First-principles data

hexagonal AuPt in P-6m2 ((0001) plane strained biaxially by +0.75%) was studied in DFT-PBEsol, where its mean Fermi velocity equals 6.889 10⁵ m/s, its energy relative to the unstrained cell equals 1.911 meV/atom and its mean in-plane stress, positive in tension equals 2.695 GPa.
tetragonal NiSnPF in P4/mmm (at a pressure of 4 GPa) was studied in TPSS, where its net magnetic moment equals 0.2 μB per atom.
MgZnF4 in Cmmm (+3% shear strain between [010] and [001]) was studied in DFT-r2SCAN, where its computed band gap equals 5.5 eV.
tetragonal MgGeO2 in P4/nmm was studied in DFT (LDA), where its hole mass (harmonic mean over directions) equals 1.105 m_e.
Within DFT-PBEsol, wurtzite indium(III) antimonide in P63mc (remark: without LO-TO splitting) is found to have a highest zone-center phonon frequency of 181 cm⁻¹. When InSb (zincblende, F-43m) is measured, the highest zone-centre phonon is 179.6 cm⁻¹ (300 K, polarized micro-Raman).
tetragonal TiZr2HfO8 in I-42m ((110) plane strained biaxially by -1%) was studied in DFT-r2SCAN, where its energy relative to the unstrained cell equals 0.976 meV/atom and its mean in-plane stress, positive in tension equals -1.498 GPa.
Within GLLB-SC, alpha-elemental boron in R-3m (+1.5% [1-100] uniaxial strain) is found to have a computed smallest direct gap of 2.602 eV. In the lab, B (amorphous) shows a smallest direct gap of 2.08 eV (298 K, onset of direct absorption, tentative assignment, 0.37 um film, optical absorption).
trigonal Ga4Li4SSe7 in P3m1 was studied in PBE+D3(BJ), where its volume equals 20 Å³ per atom.
tetragonal Ru3NbAl2 in P4/mmm was studied in MACE-MPA-0 (machine-learned potential), where its lowest optical phonon at the zone centre (negative if imaginary) equals 106.3 cm⁻¹.
cubic strontium zirconium oxide was studied in GW (G0W0 from PBE), where its computed smallest direct gap equals 5.298 eV.
Within WC, BaSrTi2O6 in P4mm is found to have a hole mass (harmonic mean over directions) of 1.170 m_e.
YGa3 in Pm-3m (on the lattice of ScGa3) was studied in LAK, where its density of states within about 0.2 eV of the Fermi level equals 0.386 states/eV per atom.
Within PBE+D3(BJ), Hf2ZrSe6 in P-3m1 (-1.2% biaxial strain in the (0001) plane) is found to have a lattice constant a of 3.678 Å, a lattice constant c of 18.28 Å, a density of 7.152 g/cm³, a mean distance to the nearest neighbour of 2.664 Å, a shortest distance from Hf to its first shell of neighbours of 2.659 Å and a longest distance from Hf to its first shell of neighbours of 2.659 Å.
LiTaNCl in P-6m2 was studied in DFT-r2SCAN (remark: doubtful: it includes the strain energy of another functional's geometry), where its formation energy equals -0.8 eV per atom.
Within DFT-PBEsol, orthorhombic ordered Ti0.5Zr0.5O2 in Cmmm is found to have a density of 4.873 g/cm³, a mean distance to the nearest neighbour of 1.986 Å, a lattice constant a of 6.641 Å, a lattice constant b of 6.707 Å, a lattice constant c of 3.108 Å and a mean distance from the Ti site to its 6 nearest neighbours of 1.980 Å. Measurements on Ti0.5Zr0.5O2 (orthorhombic, Pbcn) find a density of 5.15 g/cm³ (theoretical density from unit cell).
orthorhombic Zn3GdAs3 in Pnma was studied in PBE+U, where its volume equals 21 Å³ per atom.